Simulation summary

r²SCANh predicts that Mg₃MnTe₄ (P3̄m1, no. 164) has a maximum on-site magnetic moment of 4.55 Bohr magnetons and a J_s of 0.00 T. Eliashberg theory (on r²SCAN's linear response, with PBEsol's spin-orbit correction) gives ZrTa₂C₃ (P3̄m1, no. 164) (spin-orbit: if heavy) a coherence length ξ of the defect-free superconductor from r2SCAN, with any correction for spin-orbit interaction of 103 nm, a relative spread of the superconducting gap over the Fermi surface (r2SCAN, with any SOC correction) of 21 % and a λ × mean-squared phonon energy from r2SCAN (SOC correction included, if any) of 1240 meV². the bands' velocities (r²SCAN, with PBEsol's spin-orbit correction) predicts that HfTiCN (R3m, no. 160) has an unscreened free-carrier plasma energy (r2SCAN meta-GGA, any SOC correction included) of 6.16 eV. Boltzmann equation in r²SCAN, with Sb's mass set to 74.9 predicts that Ca₃SbBO₃ (P6₃/mmc, no. 194) (temperature: 300, mass of: Sb, mass: 74.9) has a r2SCAN Boltzmann-transport lattice thermal conductivity κ_lat at 300 K, averaged over x, y and z, with the mass of one element artificially changed of 2.72 W/m·K, a maximum directional κ_L at 300 K from the r2SCAN phonon Boltzmann transport equation with one element's mass modified of 2.91 W/m·K, a minimum over directions of the lattice thermal conductivity κ_l at 300 K from r2SCAN Boltzmann transport with mass substitution on one element of 2.62 W/m·K, a r2SCAN-BTE phonon thermal conductivity anisotropy factor (highest/lowest direction) at 300 K after changing the atomic mass of one element of 1.11, a mean phonon thermal conductivity of the isotopically pure crystal at 300 K from the Boltzmann transport equation in r2SCAN, with the mass of one element altered of 2.76 W/m·K and a mean relative phonon linewidth at 300 K (BTE, r2SCAN, one element's mass changed) of 4.07 %. Boltzmann equation in r²SCAN+U, with Cd's mass set to 40.1 gives Cu₃CdO₄ (Pm3̄n, no. 223) (temperature: 300, mass of: Cd, mass: 40.1) (remark: without scattering by spins) a r2SCAN+U phonon thermal conductivity in the b direction at 300 K from the Boltzmann transport equation with one element's atomic mass changed of 10.91 W/m·K and a phonon thermal conductivity in the c direction at 300 K from the BTE with r2SCAN+U force constants and an artificial mass for one element of 10.91 W/m·K. r²SCAN predicts that Cu2InAlS4 (I-42m) (temperature: 300) has a c-axis lattice thermal conductivity at 300 K from the Boltzmann transport equation with r2SCAN of 6.09 W/m·K. r²SCAN+rVV10 gives the (101) surface of CuCdAuSiTe4 (I-4) a surface energy of 0.44 J/m^2. HSE predicts that ordered ZnSe₀.₂S₀.₈ (I4̄m2, no. 119) has a calculated lowest direct bandgap of 2.96 eV, a mass per unit volume of 4.31 g/cm^3 and an energy above the lowest-energy combination of other phases of 6 meV per atom. an independent-particle absorption spectrum (r²SCAN+rVV10, shifted to G0W0's gap) predicts that MgCd₂ZnSe₄ (I4̄, no. 82) has a threshold energy hν for an absorption coefficient of 1 per micron of 2.61 eV, a zero-frequency birefringence at the independent-particle level of 0.014, a variation of the optical absorption onset with polarisation of 0.02 eV, an independent-particle refractive index in the long-wavelength limit of 2.32, an ε_∞ (IPA) of 5.36 and a calculated absorption onset relative to the band gap of 0.03 eV. HSE predicts that BaSr4O5 (C2/m) has a calculated lowest direct bandgap of 4.44 eV and a calculated band gap including spin-orbit coupling of 4.36 eV. r²SCAN+rVV10 predicts that NiGeSb (Pbca, no. 61) has a G of 69 GPa and an elastic modulus (E) of 172 GPa. HSE gives zinc-blende aluminum arsenide (F4̄3m, no. 216) a κ_lat (a axis, 300 K, HSE06 BTE) of 98.08 W/m·K, a lattice contribution to the thermal conductivity along b at 300 K (Boltzmann transport, HSE06 hybrid functional) of 98.08 W/m·K, a c-axis κ_l at T = 300 K obtained by solving the BTE at the HSE06 level of 98.08 W/m·K, a phonon MFP at 50% of cumulative κ_L at 300 K from the HSE06 Boltzmann transport equation of 381.6 nm, a HSE06-BTE average κ_lat at 300 K with no isotope scattering of 98.08 W/m·K and a fraction of the scattering of heat-carrying phonons arising from four-phonon (4ph) processes in an HSE06 Boltzmann transport calculation at 300 K of 17.0 %. In experiments on it, the thermal conductivity is 0.8 W/(cm K) (zincblende) and the thermal conductivity is 91 W/(m K) (zincblende, 298 K). r²SCAN predicts that Er₅Si₃ (P6₃/mcm, no. 193) has a mass per unit volume of 8.12 g/cm^3, an energy above the lowest-energy combination of other phases of -57 meV per atom and an electronic DOS g(E_F) of 0.47 per eV per atom. When it is measured, the density is 8.267 g/cm³ (X-ray). r²SCAN+rVV10 predicts that Ti₂Cu₃ (P4/nmm, no. 129) has an E_form of -0.14 eV atom⁻¹. As measured, Ti2Cu3 (P4/nmm) has a formation enthalpy of -46.8 kJ/mol (calorimetry). PBEsol, for the best-conducting or the mean polarisation predicts that PrSbTe (P4/nmm, no. 129) (wavelength: 555, thickness: 200) (remark: above a zero of ε1 at 1.80 eV that is too damped to count) has an energy of the lowest-lying plasmon mode for the most conducting or the mean polarization of 15.14 eV. PBEsol, quasi-harmonic to first order predicts that NpPd₇ (Fm3̄m, no. 225) has a direction-averaged linear CTE at 300 K from PBEsol of 12.03 ppm/K, a mean linear CTE (300–1000 K, PBEsol) of 12.6 ppm/K, a PBEsol Grüneisen parameter γ at 300 K of 2.44 and a PBEsol thermal pressure coefficient at 300 K of 6.56 MPa/K.